DFT results

- hexagonal Mg6NiGa2 (P-62m): MS2 (remark: doubtful: it includes the strain energy of another functional's geometry) formation energy per atom -0.11 eV per atom
- triclinic C2H5NO2 (P1), at 4 GPa: rVV10 atomic volume 6.8 A^3/atom [lab value: C2H5NO2 (P1) at ambient pressure: volume 7.68 Å³/atom (100 K, diffraction)]